Computed values

MgNiO2 [Fd-3m, No. 227] by r2SCAN → max. atomic moment 1.65 μ_B, magnetic polarization J 0.64 T, E(lowest non-FM order) − E(FM) 3 meV per magnetic atom
α-Fe2O3 [R-3c, No. 167] by r²SCAN+U → max. atomic moment 3.89 μ_B, magnetic polarization J 0.00 T, E(lowest non-FM order) − E(FM) -254 meV per magnetic atom; vs measured: ordered moment 5 μB (α, corundum, for Fe), saturation magnetisation 0.002513 T (hematite (α), approximate, variable; weak spontaneous magnetisation from spin canting and defects)
CeCo3B2 [P6/mmm, No. 191] by r2SCAN → max. atomic moment 0.72 μ_B, magnetic polarization J 0.00 T, spin polarization ratio at the Fermi energy (absolute value) 40 %, E(lowest non-FM order) − E(FM) -24 meV per magnetic atom
DyFeGe2 [P21/m] by r2SCAN (remark: 4f moments left out) → max. atomic moment 1.75 μ_B, magnetic polarization J 0.00 T, spin polarization ratio at the Fermi energy (absolute value) 0.0 %, E(lowest non-FM order) − E(FM) -68 meV per magnetic atom
Fe2O(AsO4) [C2/c, No. 15] by PBE0 → max. atomic moment 3.99 μ_B, magnetic polarization J 0.00 T, E(lowest non-FM order) − E(FM) -51 meV per magnetic atom
Ni5Cr2O8 [Immm, No. 71] by r²SCAN+U → max. atomic moment 2.53 μ_B, magnetic polarization J 0.16 T, E(lowest non-FM order) − E(FM) -70 meV per magnetic atom
Na3Fe7O12 [C2/m, No. 12] by r²SCAN+U (remark: the magnetic order is undecided) → max. atomic moment 3.97 μ_B, magnetic polarization J 0.00 T, E(lowest non-FM order) − E(FM) -50 meV per magnetic atom
K2Mn2ReO6 [C2/m] by r2SCAN → max. atomic moment 3.24 μ_B, magnetic polarization J 0.00 T, E(lowest non-FM order) − E(FM) -74 meV per magnetic atom
Rb2MnF5 [P4/mmm] by HSE06 → max. atomic moment 3.28 μ_B, magnetic polarization J 0.00 T, E(lowest non-FM order) − E(FM) -37 meV per magnetic atom; vs measured: ordered moment 3.3 μB (for Mn, neutron powder diffraction)
K2MnP [P4/nmm, No. 129] by r2SCAN → max. atomic moment 3.77 μ_B, magnetic polarization J 0.00 T, spin polarization ratio at the Fermi energy (absolute value) 0.0 %, E(lowest non-FM order) − E(FM) -403 meV per magnetic atom
TaFe2 [Fd-3m, No. 227] by r2SCAN → max. atomic moment 2.39 μ_B, magnetic polarization J 1.20 T, spin polarization ratio at the Fermi energy (absolute value) 41 %, E(lowest non-FM order) − E(FM) 35 meV per magnetic atom
K2Cu3(AsO4)3 [I-4] by r2SCAN (remark: the magnetic order is undecided) → max. atomic moment 0.81 μ_B, magnetic polarization J 0.15 T, spin polarization ratio at the Fermi energy (absolute value) 100 %, E(lowest non-FM order) − E(FM) 0.0 meV per magnetic atom